trigonal Cs₄Au₆S₅ (space group P31m), uniaxially strained by +1% along [0001] by DFT (PBEsol) -> energy relative to the unstrained structure 0.074 meV per atom, uniaxial tensile stress (negative in compression) 0.074 GPa
hexagonal ordered Mo₀.₅W₀.₅N (space group P6̄m2) by optB88-vdW -> average DOS within approximately ±0.2 eV of the Fermi level 0.532 states/eV per atom
LaScAl2O6 (space group Imm2) by DFT (PBEsol) -> lattice parameter along the a axis 5.291 angstrom, lattice parameter b 7.399 angstrom, lattice parameter c 5.216 angstrom, ρ 5.429 g/cm³, avg. NN distance rNN 1.958 angstrom, smallest first-neighbour distance of oxygen 1.873 angstrom
tetragonal ordered ZnS₀.₅Te₀.₅ (space group P4̄m2), (001) biaxial strain, ε = -3% by PET-OMAD-S (machine-learned potential) -> cell volume per atom 22.7 Å^3/atom
TaS₂ (tantalum(IV) sulfide), ultrathin sheet, +1% in-plane biaxial strain by MS2 -> vacuum work function 6.08 eV
BiSbTe₃, ultrathin sheet, +1.5% in-plane biaxial strain by WC -> calculated bandgap 0.62 eV
TiTaW (space group Imma) by DFT (PBEsol) -> compression modulus 211 GPa
SnTe (space group R3m) by DFT (PBEsol) -> single-crystal elastic constant C44 52.32 GPa, Voigt-Reuss-Hill Poisson ratio ν_VRH 0.241, longitudinal sound velocity vl (polycrystalline) 3.721 km s⁻¹, vt (polycrystal) 2.173 km s⁻¹, Debye temperature from elastic constants 227.0 K; vs observed: SnTe (Fm-3m): Poisson's ratio = 0.267 (isotropic average of measured elastic constants), longitudinal speed of sound = 3250 m/s (ultrasonic pulse echo), transverse speed of sound = 1750 m/s, or 1.75 km/s (ultrasonic pulse echo); SnTe (cubic NaCl, Fm-3m): Debye temperature = 175 K (calorimetric, 3-D Debye fit to heat capacity, 50 K to room temperature)
LuInGa2O6 (space group P-3m1), -2% biaxial strain in the (0001) plane by PBE+D3 -> energy relative to the unstrained structure 8.229 meV per atom, mean in-plane stress σ∥ (positive = tensile) -5.657 GPa
trigonal Ga₄Te₂SeS (space group P3m1), 12% unlike-species pairs, P3m1 ordering by PET-MAD-S 1.6+D3(BJ) (machine-learned potential) -> cell volume per atom 26.5 Å^3/atom
rhombohedral SbInSeTe₂ (space group R3m) by r2SCAN+D4 (remark: doubtful: it includes the strain energy of another functional's geometry) -> enthalpy of formation -0.32 eV per atom
tetragonal TaSF₂ (space group P4/mmm), +2% biaxial (001) strain at constant perpendicular cell length by PET-MAD-S 1.6 (machine-learned potential) -> energy relative to the unstrained structure 12.50 meV per atom, mean in-plane stress σ∥ (positive = tensile) 4.958 GPa
orthorhombic HfSnO₄ (space group Pmma) by r2SCAN+D3(BJ)-ATM -> cell volume per atom 20.2 Å^3/atom
TiSTe, ultrathin sheet, using the HfSTe cell parameters by hybrid DFT (HSE06) (remark: doubtful: the step to a band edge, which was taken from another method's bands, may not hold here) -> ionization potential 5.11 eV
monoclinic ordered W₀.₂₅Mo₀.₇₅ (space group P2/m), (001) biaxial strain, ε = +3% by EAM (force field) -> energy relative to the unstrained structure 40.88 meV per atom, mean in-plane stress σ∥ (positive = tensile) 13.45 GPa
tetragonal KYCdN₂ (space group P4̄m2) by PET-MAD-S 1.6 (machine-learned potential) -> Hill shear modulus 20.36 GPa, isotropic Young's modulus in the Voigt–Reuss–Hill (VRH) scheme 52.69 GPa, single-crystal elastic constant C11 102.3 GPa, single-crystal elastic constant C12 56.73 GPa, single-crystal elastic constant C13 10.82 GPa, single-crystal elastic constant C33 57.96 GPa